- Tl₃TaSe₂ [No. 187]: r2SCAN+rVV10, from the optical spectrum plasma frequency of the Drude term 4.45 eV
- ordered Sr₂AsBr₀.₅Cl₀.₅ [No. 10]: r2SCAN+rVV10 magnetization M 0.00 Bohr magnetons per atom
- 36H-SiC: r2SCAN+rVV10 density ρ 3.23 g/cm³, energy relative to competing phases -324 meV atom⁻¹, cohesive energy 6.59 eV atom⁻¹; vs experiment: SiC (phase not stated): density = 3.16 g/cm³ (ceramic, 293 K, sintered); SiC (β (cubic), F-43m): cohesive energy = 6.34 eV per atom
- rock salt LaSe: r2SCAN+rVV10, Reuss's bound at 300 K bulk modulus (Reuss bound) at room temperature calculated with r²SCAN 72.5 GPa; vs experiment: bulk modulus = 74 GPa
- VMo₇ [No. 229]: r2SCAN meta-GGA ΔHf -0.05 eV atom⁻¹
- SiPCl [No. 31]: r2SCAN+D4 density ρ 2.29 g/cm³
- Sr₂BiCoO₆ [No. 2]: r2SCAN+U highest magnetic moment on any atom 2.93 Bohr magnetons, μ0M 0.00 T, energy of the lowest non-ferromagnetic order relative to the ferromagnetic state -71 meV per magnetic atom
- SrSi₂ [No. 191]: GGA-PBE computed VBM–CBM gap 0.00 eV; vs experiment: SrSi2 (P4332): band gap = 0.04 eV (polycrystal, electrical transport)